CaGdRuH6 (space group F-43m) by r2SCAN meta-GGA → highest magnetic moment on any atom 6.96 μ_B, Js 0.92 T, modulus of the electron spin polarization P(EF) 1 %, energy gain of the FM state over the most stable alternative spin configuration 9 meV per magnetic atom
Er₁₁Au₃ (space group P2₁/m) by r2SCAN meta-GGA (remark: 4f moments left out; the magnetic order is undecided) → highest magnetic moment on any atom 0.23 μ_B, Js 0.04 T, modulus of the electron spin polarization P(EF) 3 %
MnPdZnAl (space group F-43m) by r2SCAN meta-GGA → highest magnetic moment on any atom 3.86 μ_B, Js 0.79 T, modulus of the electron spin polarization P(EF) 15 %, energy gain of the FM state over the most stable alternative spin configuration 60.6 meV per magnetic atom
Cs₂CrTiCl₆ (space group C2/m) by r2SCAN meta-GGA (remark: the magnetic order is undecided) → highest magnetic moment on any atom 3.35 μ_B, Js 0.00 T, energy gain of the FM state over the most stable alternative spin configuration -106 meV per magnetic atom
Fe2Co4B3 (space group I4/mcm) by r2SCAN meta-GGA → highest magnetic moment on any atom 2.52 μ_B, Js 1.50 T, modulus of the electron spin polarization P(EF) 64 %, energy gain of the FM state over the most stable alternative spin configuration 43 meV per magnetic atom
Fe₂CoGa (space group P4/mmm) by r2SCAN meta-GGA → highest magnetic moment on any atom 2.82 μ_B, Js 0.00 T, modulus of the electron spin polarization P(EF) 0.0 %, energy gain of the FM state over the most stable alternative spin configuration -53.5 meV per magnetic atom [observed: Fe2CoGa (L2_1, Fm-3m): saturation moment per atom 1.27 μB]
La₄IrBr₅ (space group C2/m) by r2SCAN+rVV10 (remark: the magnetic order is undecided) → highest magnetic moment on any atom 0.11 μ_B, Js 0.05 T, modulus of the electron spin polarization P(EF) 25 %
Sr₂CoSi₂O₇ (space group P-42₁m) by r2SCAN meta-GGA → highest magnetic moment on any atom 2.45 μ_B, Js 0.00 T, energy gain of the FM state over the most stable alternative spin configuration -6 meV per magnetic atom [observed: ordered moment 2.86 μB (single crystal, for Co, 2.3 K, single-crystal neutron diffraction), saturation moment per atom 0.2917 μB (single crystal, in a saturating field, 2 K, high-field magnetization up to 32 T)]
Rb₂Co₂O₅ (space group C2/m) by r2SCAN+rVV10 → highest magnetic moment on any atom 2.61 μ_B, Js 0.00 T, energy gain of the FM state over the most stable alternative spin configuration -196 meV per magnetic atom
Eu2InN (space group Cmcm) by r2SCAN meta-GGA → highest magnetic moment on any atom 6.59 μ_B, Js 0.00 T, modulus of the electron spin polarization P(EF) 0.0 %, energy gain of the FM state over the most stable alternative spin configuration -7 meV per magnetic atom
CsMn₄PSe₃ (space group Amm2) by r2SCAN+rVV10 → highest magnetic moment on any atom 3.92 μ_B, Js 0.00 T, energy gain of the FM state over the most stable alternative spin configuration -455 meV per magnetic atom
La2CoCrO6 (space group P21/c) by r2SCAN meta-GGA → highest magnetic moment on any atom 2.34 μ_B, Js 0.31 T, energy gain of the FM state over the most stable alternative spin configuration 26 meV per magnetic atom
Sr₄CoRe₂O₁₂ (space group R-3m) by r2SCAN+U → highest magnetic moment on any atom 2.62 μ_B, Js 0.00 T, energy gain of the FM state over the most stable alternative spin configuration -1 meV per magnetic atom
GdAg3 (space group I4/mmm) by r2SCAN meta-GGA → highest magnetic moment on any atom 7.15 μ_B, Js 0.00 T, modulus of the electron spin polarization P(EF) 0.0 %, energy gain of the FM state over the most stable alternative spin configuration -6 meV per magnetic atom
NbMo₂O₈ (space group Cm) by r2SCAN+U → highest magnetic moment on any atom 0.33 μ_B, Js 0.00 T, energy gain of the FM state over the most stable alternative spin configuration -108 meV per magnetic atom
CeIr3B2 (space group P6/mmm) by r2SCAN meta-GGA (remark: the magnetic order is undecided) → highest magnetic moment on any atom 0.86 μ_B, Js 0.12 T, modulus of the electron spin polarization P(EF) 14 %, energy gain of the FM state over the most stable alternative spin configuration 1 meV per magnetic atom